Computed values

Formula	Space group	Case	experimental value	Method	Remark	Result
Pb2ZrTiO6	P4/mmm	-	-	PBEsol0	-	calculated band gap 3.54 eV
LiAlC2O6	R-3	-	-	MACE-MPA-0 (machine-learned potential)	-	shear modulus (Hill average) 45.02 GPa; Young's modulus (Hill average) 111.9 GPa; elastic constant C11 226.6 GPa; elastic constant C12 38.26 GPa; elastic constant C13 10.94 GPa; elastic constant C33 119.5 GPa
Mg2SnGeO6	R3	-	-	DFT-HSE06	-	calculated smallest direct gap 4.758 eV
GeSb2S4	-	2D sheet	-	HSE03	-	calculated band gap 0.26 eV
W3NbS8	P-6m2	+3% isotropic strain within the (0001) plane	-	LDA (VWN)	doubtful	density of states within about 0.4 eV of the Fermi level 0.192 states/eV per atom
NiMn	P4/mmm	on the lattice of PtMn	-	DFT-PBE	doubtful: the run may have ended in a false, metastable or unconverged electronic or spin state	density of states within about 0.4 eV of the Fermi level 0.793 states/eV per atom; largest spin moment on one atom 4.234 μB
monoclinic ZrO2	P21/c	at 8 GPa	ZrO2 (P21/c): a = 5.151, b = 5.212, c = 5.317 Å (high-resolution neutron powder diffraction, on the paper's own axes); ZrO2 (baddeleyite, P21/c) at ambient pressure: density 5.73 g/cm³ (single crystal, approximate, natural mineral)	DFT-PBEsol	-	lattice constant a 5.013 Å; lattice constant b 5.215 Å; lattice constant c 5.114 Å; density 6.182 g/cm³; mean distance to the nearest neighbour 2.054 Å; shortest distance from O to its first shell of neighbours 2.025 Å
Ga2AsSb	Pmm2	-2.4% isotropic strain within the (100) plane	-	DFT-PBE	-	volume 25.9 Å³/atom